First-principles data

Crystal  Space group  Theory  Result  experiment
Gd(NO3)(OH)2  P21  PBE+D3  lattice constant a 6.353 Å; lattice constant b 3.739 Å; lattice constant c 7.730 Å; cell angle β 96.42 degrees  -
SnP2S6  R3  HSE06 hybrid DFT  lattice constant a 6.070 Å; lattice constant c 22.194 Å  a = 5.999, c = 19.424 Å (layered rhombohedral R3, hexagonal setting)